First-principles data

| Formula | Symmetry | Case | measured | Functional | Remark | Result |
|---|---|---|---|---|---|---|
| ZrTiC2 | Pmmn | - | - | GGA-PBE | - | cell volume per atom 12 A^3/atom |
| Zr2NbN3 | P-6 | - | - | PBEsol+SOC | - | average DOS within approximately ±0.2 eV of the Fermi level 0.636 states/eV per atom |
| KInTe2 | I4/mcm | (110) biaxial strain, ε = +4.5% | - | GGA-PBE | - | lattice strain Δd/d0 of the (110) planes -2.190 % |
| Ta4WC5 | R-3m | - | - | r²SCAN+rVV10 | doubtful: it includes the strain energy of another functional's geometry | ΔEf -0.5 eV/atom |
| AlB2N3 | Cm | +2.4% biaxial strain in the (001) plane | - | HSE06@PBE | - | computed direct band gap 4.557 eV |
| W4Pt3 | I4mm | - | - | EAM (force field) | doubtful: it relaxed to a cell whose proportions differ from the given one's by over 8% | bulk modulus 161 GPa |
| YScAlN3 | Imm2 | +1.2% uniaxial strain along [001] | - | DFT-LDA | - | cell volume per atom 11 A^3/atom |
| Sn | Pm-3m | - | - | SCAN | - | average DOS within approximately ±0.2 eV of the Fermi level 0.548 states/eV per atom; average electron speed at the Fermi level 13.69 10⁵ m/s |
| AgFeC2O6 | R-3 | -3% uniaxial strain along [0001] | - | GGA-PBE | not the ground state | lowest ω_opt(Γ) (< 0 if imaginary) 100.1 cm-1 |
| Sr2CrSO6 | I4/m | - | - | PBE+U | - | largest local magnetic moment (spin contribution) 3.700 μ_B |
| InBNSb | Cm | P = 1.5 GPa | - | DFT-LDA | - | cell volume per atom 17 A^3/atom |
| Hf2ZrNbO8 | Pmm2 | (001) biaxial strain, ε = -1.5% | - | SevenNet-l3i5 (machine-learned potential) | - | strain-induced change in total energy 8.506 meV atom⁻¹; average in-plane stress (tensile positive) -8.020 GPa |
| LiBiSe2 | R3m | - | - | GGA-PBEsol | - | ΔEf -0.5 eV/atom |
| Ta3Nb3Si2 | R32 | - | - | GGA-PBEsol | - | ΔEf -0.4 eV/atom |
| cubic BaZrO3 | Pm-3m | optimized from Pm-3m input geometry | smallest direct gap = 4.86 eV (cubic perovskite, UV-visible transmittance) | HSE06@PBE | - | computed direct band gap 5.295 eV |
| CdCl2 | R-3m | -1.5% [1-100] uniaxial strain | unstrained CdCl2 (R-3m): volume = 24.94 Å³/atom (diffraction) | DFT-LDA | - | cell volume per atom 23 A^3/atom |